Computed values

[HSE06] Rb3KCu2P2 (Pm): formation energy from the elements = -0.3 eV/atom
[PET-OMat-S (machine-learned potential)] Ta3W2CN4 (P3m1): cell volume per atom = 11 Å3/atom
[GGA-PBEsol] CsScH2P2O8 (P2_1/c), ε_[100] = +1.5%, uniaxial: cell volume per atom = 13 Å3/atom; vs experiment: unstrained CsScH2P2O8 (P21/c): volume = 12.88 Å³/atom (295 K, diffraction)
[GGA-PBEsol] Co-Ni compound Co4Ni3 (I4/mmm): magnetic moment = 1.2 μB per atom
[GGA-PBEsol] La2Ru2PbSi (P4mm): formation energy from the elements = -0.5 eV/atom
[PET-OMat-S (machine-learned potential)] Ta-Co-Ni-Al compound Ta3Co7NiAl (P3m1) (remark: without LO-TO splitting): maximum zone-center phonon frequency (no LO-TO splitting) = 374 cm-1
[BLYP] zirconium titanium nitride ZrTiN2 (C2) (remark: doubtful: it includes the strain energy of another functional's geometry): formation energy from the elements = -1.6 eV/atom
[r²SCAN] iron cobalt selenide Fe4CoSe8 (C2/m): formation energy from the elements = -0.3 eV/atom
[GGA-PBEsol] potassium sodium tantalum oxide KNaTa2O6 (Amm2), ε_biax = +3% in the (100) plane, all other strains zero: total (electronic + ionic) dielectric constant = 50
[MACE-MPA-0 (machine-learned potential)] lead zirconium oxide Pb2ZrO4 (I4/mmm), pressure: 12 GPa: cell volume per atom = 15 Å3/atom
[PET-OMat-S (machine-learned potential)] Fe-Co-Mn compound Fe2CoMn3 (P2/m), pressure: 12 GPa: cell volume per atom = 10 Å3/atom
[r²SCAN] magnesium cobalt gallium carbide MgCo6GaC2 (Fm-3m), ε_[111] = -1.5%, uniaxial: near-Fermi-level density of states (DOS, window half-width ≈ 0.2 eV) = 0.481 states/eV per atom, spin polarisation in the vicinity of the Fermi level = 26.91 %, largest local spin magnetic moment μ_spin = 0.959 μ_B
[GGA-PBEsol] hafnium titanium oxide HfTi3O8 (Cm): CBM effective mass = 0.67 m₀
[GGA-PBEsol] Cr4Zn2CAs (P-3m1): cell length a = 2.779 Å, lattice constant c = 14.22 Å, ρ = 7.431 g/cc, mean nearest-neighbor separation = 2.295 Å
[PET-OMAD-S (machine-learned potential)] CdPb4S4Se (R3m): formation energy from the elements = -0.5 eV/atom
[PBEsol+DMFT] MnFe5Ni2 (I4/mmm): maximum PM-phase persistent d-shell moment = 2.237 μ_B, largest instantaneous d-shell moment m_inst = 2.865 μ_B